tetragonal SiS2 (#122), at 3 GPa by HSE → cell length a 5.326 Å, unit cell dimension c 8.710 Å, crystal density 2.479 g/cm3, mean nearest-neighbour distance 2.122 Å, minimum distance from S to its nearest neighbors 2.122 Å, longest S bond length in the first coordination shell 2.122 Å; vs experimental value: SiS2 (I-42d) at ambient pressure: a = 5.42, c = 8.718 Å (diffraction); SiS2 (Ibam) at ambient pressure: density 2020 kg/m³ (298 K)
cubic Pb2AlNbO6 (#225), on the lattice of Ba2AlNbO6 by r²SCAN → reciprocal of the direction-averaged inverse hole effective mass 0.481 mₑ, isotropic shear modulus μ (Hill approximation) 82.85 GPa, Young's modulus E in the Hill approximation 210.3 GPa, C11 227.1 GPa, C12 114.1 GPa